Q: What does GW (G0W0 from HSE06) give for cotunnite HfO2 (space group Pnma) (+2% uniaxial strain along [010])?
A: The calculated bandgap energy is 5.4 eV.
Experiment gives unstrained HfO2 (phase not stated) a band gap of 5.5 eV.

Task: estimate the EAM (force field) result for Cu3Ni5 (space group R-3m).
Answer: bulk modulus B_0 160 GPa

Q: What does PBEsol give for MoTlF6 (space group Fm-3m)?
A: The atomic volume is 25 Å3/atom.

Task: estimate the PBEsol result for Co6PdPtTi8 (space group P2/m) (remark: doubtful).
Answer: total magnetic moment per atom 0.1 Bohr magnetons per atom

Task: estimate the HSE06 result for Lu6Se5 (space group C2/m) (keeping the Sc6Se5 lattice).
Answer: calculated bandgap energy 0.0 eV

Q: What does LDA give for Li2CuIn (space group F-43m)?
A: The atomic volume is 14 Å3/atom.

Task: estimate the HSE06 result for CoIn8La2 (space group P4/mmm).
Answer: DOS near E_F (about ±0.4 eV) 0.354 states/eV per atom, isotropic shear modulus μ (Hill approximation) 37.68 GPa, Hill Young's modulus E_H 94.24 GPa, elastic stiffness constant C11 116.6 GPa, elastic stiffness constant C12 37.26 GPa and elastic stiffness constant C13 35.59 GPa

Task: estimate the BLYP result for PtSi2Ti (space group Pmmm) ([010] axis strained by -3%, remaining dimensions unchanged).
Answer: calculated bandgap energy 0.0 eV

Q: What does PBEsol give for Al3As3Ga3PSb2 (space group Cm) ([100] axis strained by +3%, remaining dimensions unchanged)?
A: The CBM effective mass is 0.07 m_0.

Task: estimate the rVV10 result for C7H8N4Te (space group P2_1) (-1% equibiaxial strain in (010)).
Answer: atomic volume 11 Å3/atom

Task: estimate the HSE06 result for B3CsS5 (space group P1) ([100] axis strained by +3%, remaining dimensions unchanged).
Answer: mean NN distance 2.018 Å, shortest bond length from Cs to its first coordination sphere 3.600 Å and longest Cs–neighbour distance in the first coordination sphere 4.438 Å

Task: estimate the HISS result for SZn (space group P3m1).
Answer: atomic volume 20 Å3/atom
Experimentally, SZn (4-layer polytype, P63mc) has a volume of 19.81 Å³/atom (diffraction).

Q: What does r²SCAN give for C2Sc3 (space group R-3m) (5 GPa)?
A: The lattice parameter a is 3.321 Å, the c-axis lattice parameter is 24.93 Å, the mass per unit volume is 3.324 g/cm3 and the mean NN distance is 2.223 Å.

Task: estimate the PBEsol result for Ga4Nb3Ti (space group Pmm2) (remark: without LO-TO splitting).
Answer: highest phonon wavenumber at q = 0 (without LO–TO splitting) 304 cm-1

Task: estimate the PBEsol+SOC result for ZnNi3 (space group I4/mmm).
Answer: DOS near E_F (about ±0.2 eV) 1.219 states/eV per atom, maximum site-projected spin moment 0.394 Bohr magnetons and largest single-atom μ_orb (magnitude) 0.055 Bohr magnetons

Q: What does PBEsol give for Sc2Te3 (space group R-3c)?
A: The elastic stiffness constant C44 is 32.69 GPa, the VRH Poisson's ratio is 0.296, the polycrystalline longitudinal sound velocity is 3.955 km s⁻¹, the isotropic aggregate V_S is 2.131 km s⁻¹ and the Debye temperature from elastic wave velocities is 229.9 K.